First-principles data

- Mn4Ni15Ga (P4/mmm): DFT-r2SCAN volume per atom 11 Å³ per atom
- PtAs (P-3m1): DFT-PBEsol volume per atom 19 Å³ per atom
- Sc6S5 (scandium sulfide) (R-3m): DFT-r2SCAN volume per atom 19 Å³ per atom
- Ba2MoO5 (barium molybdenum oxide) (P1): DFT-HSE06 volume per atom 20 Å³ per atom
- BaAu2SiSe4 (I222): r²SCAN+rVV10 volume per atom 27 Å³ per atom
- Bi2MgO4 (bismuth magnesium oxide) (C2/m): DFT-r2SCAN volume per atom 15 Å³ per atom
- Nb3Mo (Fm-3m): DFT-r2SCAN volume per atom 17 Å³ per atom
- HfTi3N2 (Amm2): r²SCAN+rVV10 volume per atom 13 Å³ per atom
- SrZnSb2 (Pnma): DFT-r2SCAN volume per atom 28 Å³ per atom; vs experiment: volume 28.08 Å³/atom (diffraction)
- LaPt3As (P4/nmm): DFT-r2SCAN volume per atom 19 Å³ per atom
- La5V3O7S6 (Pmmn): r²SCAN+rVV10 volume per atom 17 Å³ per atom
- Cu2MgGeTe4 (I-42m): HSE06+D3 volume per atom 27 Å³ per atom
- Sc-Zr-Bi compound ScZr2Bi (Cmcm): DFT-PBEsol volume per atom 23 Å³ per atom
- K3GeO3(NH2) (P-1): DFT-r2SCAN volume per atom 15 Å³ per atom
- PdTe (P42/m): DFT-r2SCAN volume per atom 24 Å³ per atom; vs experiment: PdTe (P63/mmc): volume 21.17 Å³/atom (diffraction)
- Tb2AlTe (terbium aluminum telluride) (Cmcm): DFT-r2SCAN volume per atom 27 Å³ per atom